Calculated properties

## Zr2Nb2WRe (C2/m)
SevenNet-l3i5 (machine-learned potential) results
remark: without LO-TO splitting
highest Γ-point phonon frequency: 263 cm-1

## β-Y2Si2O7 (C2/m)
PBE results
electron effective mass m*: 0.52 m0

## BaPbSn2O6 (P4/mmm), P4/mmm atomic arrangement with 33% mixed pairs
PET-OMat-S (machine-learned potential) results
relative energy vs. Fm-3m ordering: 1.303 meV/atom

## InGa3Te2Se2 (P3m1), -2.4% biaxial strain in the (0001) plane
GW (G0W0@PBE) results
computed band gap Eg: 1.15 eV

## FeInO3 (R32)
HSE06 results
remark: not the ground state
net spin moment: 1.00 μ_B/atom

## rhombohedral BaTiO3 (R3m)
HSE06 results
computed min. direct gap: 4.014 eV
measured: BaTiO3 (P4mm): smallest direct gap = 3.05 eV (298 K, optical absorption)

## ordered Mg0.5Hg0.25Zn0.25O (P4mm), P4mm atomic arrangement with 57% mixed pairs
PBEsol results
computed band gap Eg: 0.00 eV

## Ge2InSb3Te4Se4 (Cm)
r2SCAN results
electronic density of states near the Fermi level (within about 0.4 eV): 0.207 states/eV per atom

## fcc K
PBE results
unit-cell edge length a: 6.656 Å
density ρ: 0.881 g/cc
average nearest-neighbor distance: 4.706 Å
measured: K (Im-3m): density = 0.865 g/cm³ (printed as specific gravity)

## ordered Sc0.6In0.4N (R-3m), ε_biax = +2.4% in the (0001) plane
PBEsol results
remark: doubtful
E(ε) − E(0): 17.62 meV/atom

## Ir2CoAl (P3m1)
PBEsol results
formation energy from the elements: -0.16 eV atom⁻¹

## 8H-SiC, uniaxial [1-100] strain of +1%
Vashishta (force field) results
E(ε) − E(0): 1.062 meV/atom
uniaxial stress (+ tensile, − compressive): 3.288 GPa

## VMo2N3 (P-6m2)
PBEsol results
formation energy from the elements: -0.80 eV atom⁻¹

## Nb (Im-3m), ε_biax = +1% in the (001) plane
SevenNet-l3i5 (machine-learned potential) results
atomic volume: 18.4 A^3/atom
measured: unstrained Nb (Im-3m): volume = 18.56 Å³/atom (diffraction)

## Ag2CoSnS4 (I-42m)
PBE results
atomic volume: 23.2 A^3/atom

## PbCrSn (C222)
PBE results
atomic volume: 23.0 A^3/atom